Calculated properties

Formula	Space group	System	measured	Theory	Remark	Result
cubic BaZrO3	Pm-3m	-3% biaxial strain in the (110) plane	-	vdW-DF-C09	-	directional harmonic mean hole mass ⟨1/mh*⟩⁻¹ 1.176 m_e; elastic strain energy 29.32 meV atom⁻¹; mean in-plane normal stress in the tension-positive convention -11.25 GPa
inverse spinel Mg2TiO4	Imma	-	-	PBEsol	doubtful	directional harmonic mean hole mass ⟨1/mh*⟩⁻¹ 1.787 m_e
Rb2PdO2	#71	-	-	r2SCAN	-	directional harmonic mean hole mass ⟨1/mh*⟩⁻¹ 1.786 m_e; Hill shear modulus 26.01 GPa; isotropic Young's modulus in the Voigt–Reuss–Hill (VRH) scheme 68.22 GPa; Poisson's ratio (Hill) 0.311; polycrystalline longitudinal sound velocity 4.075 km/s
ordered Mo0.5W0.5N2	#187	-	-	revTPSS	-	directional harmonic mean hole mass ⟨1/mh*⟩⁻¹ 0.415 m_e
ZnTe	P6422	-3% biaxial strain in the (10-10) plane, other dimensions held	unstrained ZnTe (zincblende, F-43m): hole mass = 0.65 m_e	r2SCAN	-	directional harmonic mean hole mass ⟨1/mh*⟩⁻¹ 0.218 m_e; elastic strain energy 21.91 meV atom⁻¹; mean in-plane normal stress in the tension-positive convention -4.698 GPa
Ba2SrPbS4	#10	in the Ba2SrCaS4 lattice	-	PBEsol	doubtful	directional harmonic mean hole mass ⟨1/mh*⟩⁻¹ 0.523 m_e
ZnAl2O4 spinel	Fd-3m	+2.4% biaxial strain in the (111) plane	-	GLLB-SC	-	directional harmonic mean hole mass ⟨1/mh*⟩⁻¹ 0.989 m_e
ThSnSe3	#11	-	-	PBEsol	-	directional harmonic mean hole mass ⟨1/mh*⟩⁻¹ 1.017 m_e; Hill shear modulus 27.58 GPa; isotropic Young's modulus in the Voigt–Reuss–Hill (VRH) scheme 69.37 GPa; Poisson's ratio (Hill) 0.258; polycrystalline longitudinal sound velocity 3.429 km/s
Ga2Se2Te	#109	+1% isotropic strain within the (100) plane	-	PBEsol	-	directional harmonic mean hole mass ⟨1/mh*⟩⁻¹ 0.382 m_e; elastic strain energy 0.672 meV atom⁻¹; mean in-plane normal stress in the tension-positive convention 0.501 GPa
InGa6P7	#119	+1% isotropic strain within the (110) plane	-	r2SCAN	-	directional harmonic mean hole mass ⟨1/mh*⟩⁻¹ 0.242 m_e; elastic strain energy 1.712 meV atom⁻¹; mean in-plane normal stress in the tension-positive convention 1.376 GPa
ZnP2	#33	-	ZnP2 (P21/c): hole mass = 4.27 m_e (along a, exciton reflectivity and transmission spectra)	r2SCAN	doubtful	directional harmonic mean hole mass ⟨1/mh*⟩⁻¹ 0.414 m_e
LaHfPO6	#149	-	-	SCAN	-	directional harmonic mean hole mass ⟨1/mh*⟩⁻¹ 1.185 m_e
Cd4TaNbO9	P3c1	-	-	BEEF-vdW	-	directional harmonic mean hole mass ⟨1/mh*⟩⁻¹ 2.059 m_e
Cs2AlH5	#123	-	-	LDA	-	directional harmonic mean hole mass ⟨1/mh*⟩⁻¹ 0.874 m_e
C2H6Zn	#14	at 4 gigapascals	-	TASK	doubtful	directional harmonic mean hole mass ⟨1/mh*⟩⁻¹ 1.707 m_e
Mg2NiO4	Cmmm	on the lattice of Mg2PdO4	-	r2SCAN	doubtful	directional harmonic mean hole mass ⟨1/mh*⟩⁻¹ 4.643 m_e